Computed values

crystal, symmetry, system, functional, remark, result, experimental value
Mo3Al, Immm, "(010) surface, 8.8 Å film", revPBE, -, density of states within about 0.2 eV of the Fermi energy 0.877 states/eV per atom, -
B2 RuAl, Pm-3m, "(110) surface, 8.4 Å film", revPBE, -, density of states within about 0.2 eV of the Fermi energy 0.840 states/eV per atom, -
orthorhombic PdNi3, Pmmm, "(110) slab, 8.3 Å thick", PBEsol, -, density of states within about 0.2 eV of the Fermi energy 1.714 states/eV per atom; near-E_F spin polarization -81.02 %; maximum atom-resolved spin moment 0.793 μ_B, -
Nb, Im-3m, "(111) surface, 12.3 Å film", PBEsol, -, density of states within about 0.2 eV of the Fermi energy 1.117 states/eV per atom, -
MgAl2, -, "(0001)-cut slab, film thickness ~7 Å, {111}-oriented with respect to the parent cubic axes, Tl in place of the outermost Al", PBEsol, -, density of states within about 0.2 eV of the Fermi energy 0.423 states/eV per atom, -
monoclinic TiGeSi, C2/c, "(100) slab, 4.2 Å thick", r²SCAN, -, density of states within about 0.2 eV of the Fermi energy 0.527 states/eV per atom, -
nickel monosilicide, -, "(001)-cut slab, ca. 8 Å thick, outermost silicon exchanged for aluminum", LDA, -, density of states within about 0.2 eV of the Fermi energy 0.435 states/eV per atom, -
orthorhombic TiW, Cmmm, "(100) slab, 11.0 Å thick", r²SCAN, -, density of states within about 0.2 eV of the Fermi energy 1.203 states/eV per atom, -
NiCuAl3, P3m1, "(11-20) surface, 6.1 Å film", LDA, -, density of states within about 0.2 eV of the Fermi energy 0.356 states/eV per atom, -
Heusler TiFe2Sn, -, "(110) slab, 4.2 Å thick", PBEsol, doubtful, density of states within about 0.2 eV of the Fermi energy 1.569 states/eV per atom, -
LiFeP, P4/nmm, "(100) surface, 3.7 Å film", PBEsol, doubtful, density of states within about 0.2 eV of the Fermi energy 1.025 states/eV per atom, -
Pd3P, -, "(010)-cut slab, ca. 7 Å thick, outermost palladium exchanged for gold", r2SCAN+SOC, -, density of states within about 0.2 eV of the Fermi energy 0.352 states/eV per atom, -
CaC2-type lanthanum dicarbide, -, "(001) slab, 13.1 Å thick", LDA, -, density of states within about 0.2 eV of the Fermi energy 0.322 states/eV per atom, -
orthorhombic PtSi, Pnma, -, RPBE, -, density of states within about 0.2 eV of the Fermi energy 0.235 states/eV per atom, -
oP10-iron tetraboride, -, "(010) slab, 10.5 Å thick", r²SCAN, -, density of states within about 0.2 eV of the Fermi energy 0.237 states/eV per atom, -
tetragonal TiTaRu2, P4/mmm, -, PBE, -, density of states within about 0.2 eV of the Fermi energy 0.826 states/eV per atom; mean Fermi velocity ⟨v_F⟩ 2.967 10⁵ m/s, -
hexagonal close-packed palladium, -, -, PBE, -, density of states within about 0.2 eV of the Fermi energy 2.421 states/eV per atom, -
orthorhombic NiCuO4, Imma, "(110) slab, 6.0 Å thick", PBE, -, density of states within about 0.2 eV of the Fermi energy 0.510 states/eV per atom; near-E_F spin polarization -70.70 %; maximum atom-resolved spin moment 0.293 μ_B, -
L10 FePt, P4/mmm, -, WC, -, density of states within about 0.2 eV of the Fermi energy 0.636 states/eV per atom; mean Fermi velocity ⟨v_F⟩ 5.206 10⁵ m/s; near-E_F spin polarization -33.21 %; maximum atom-resolved spin moment 2.869 μ_B, "ordered moment 2.8 μB (for Fe, by neutron diffraction, on a bulk sample)"
fcc aluminum, -, -, LDA, -, density of states within about 0.2 eV of the Fermi energy 0.385 states/eV per atom; mean Fermi velocity ⟨v_F⟩ 15.06 10⁵ m/s, -
monoclinic Au3CuSn4, C2/m, "(100) slab, 16.1 Å thick", PBEsol, -, density of states within about 0.2 eV of the Fermi energy 0.439 states/eV per atom, -
L10 NiPd, P4/mmm, "(110) surface, 7.7 Å film", PBE, -, density of states within about 0.2 eV of the Fermi energy 1.729 states/eV per atom; near-E_F spin polarization -76.75 %; maximum atom-resolved spin moment 0.909 μ_B, -
rhombohedral PdPtTe2, R3m, -, LDA, -, density of states within about 0.2 eV of the Fermi energy 0.496 states/eV per atom; mean Fermi velocity ⟨v_F⟩ 7.901 10⁵ m/s, -
Janus PtSSe, -, -, PBEsol, doubtful, density of states within about 0.2 eV of the Fermi energy 0.167 states/eV per atom, -